PET-OMat-S (machine-learned potential) gives hexagonal LaCd5 in P6/mmm a volume of 25 Å³ per atom.

r2SCAN meta-GGA gives Ti4Pt in R-3m a volume of 16 Å³ per atom.

MACE-MPA-0+D3(BJ) (machine-learned potential) gives SbH in Aem2 a volume of 20 Å³ per atom.

SCAN predicts that cubic RhGa3 in Pm-3m has a volume of 14 Å³ per atom. In experiments on RhGa3 (Cmc21), the volume is 15.56 Å³/atom (diffraction).

Stillinger-Weber (force field) predicts that orthorhombic Hg3ZnSe2Te2 in Amm2 has a volume of 29 Å³ per atom.

HSE06 hybrid DFT predicts that pyrite-type titanium dioxide in Pa-3 has a volume of 9 Å³ per atom. In the lab, TiO2 (P42/mnm) shows a volume of 10.40 Å³/atom (diffraction).

GGA-PBEsol gives SrMg2Ti2O7 in Imm2 (at 4 GPa) a volume of 11 Å³ per atom.

HSE12 predicts that cubic HfAgZn2 in F-43m has a volume of 17 Å³ per atom.

GGA-PBEsol predicts that tetragonal RbLiCaSe2 in I-4m2 has a volume of 30 Å³ per atom.

r2SCAN meta-GGA predicts that triclinic Ba4Ca4GaSn3 in P1 has a volume of 39 Å³ per atom.

SCAN+rVV10 predicts that trigonal CdHg2SeTe2 in P3m1 has a volume of 32 Å³ per atom.

TM predicts that cubic Sr2Rh in Fm-3m has a volume of 32 Å³ per atom.